First-principles data

formula & symmetry & system & method & remark & result & experiment \\
\hline
K3VTe4 & I-43m & - & LDA & - & ΔE_f -0.68 eV atom⁻¹ & - \\
Ba2Ag4Sn3Pb & P-4m2 & - & LAK & - & density of states within about 0.2 eV of the Fermi energy 0.470 states/eV per atom & - \\
Sc4AsS4 & C2/m & - & vdW-DF3-opt2 & - & density of states within about 0.2 eV of the Fermi energy 0.270 states/eV per atom & - \\
Ba3Sc4O9 & R-3 & -1% (0001) biaxial strain & PET-MAD-S 1.6+D3(BJ) (machine-learned potential) & - & volume 14.0 Å³/atom & - \\
VPt4Si5 & P3m1 & - & PBEsol & - & ΔE_f -0.52 eV atom⁻¹ & - \\
Ba3SrNb2O9 & P63/mmc & +3% biaxial strain in the (0001) plane & PBEsol & - & volume 16.9 Å³/atom & unstrained Ba3SrNb2O9 (P63/mmc): volume 16.33 Å³/atom (diffraction) \\
Mo2IrO6 & P-3m1 & at 7.5 GPa & r2SCAN+SOC & not the ground state & magnetic moment 0.43 μ_B/atom & - \\
SnSi3O8 & C2 & +4.5% (001) biaxial strain & PBEsol & doubtful: the cells may differ in a second way, such as a distortion that only some of them made, so their differences needn't come from the stated change & minimum optical phonon frequency ω_min at the Γ point (imaginary modes negative) 37.37 1/cm & - \\
BaMgAsO4F & C2/c & - & SevenNet-0 (machine-learned potential) & - & volume 14.8 Å³/atom & - \\
AlB2-type tungsten diboride & P6/mmm & - & PBEsol & - & Debye temperature from elastic constants 569.8 K & - \\
TaW3Ni2 & Cmmm & - & r2SCAN+rVV10 & - & computed bandgap energy 0.00 eV & - \\
RbReO4 & I41/a & +1% biaxial strain in the (100) plane & GW (G0W0@PBE) & - & computed bandgap energy 7.23 eV & - \\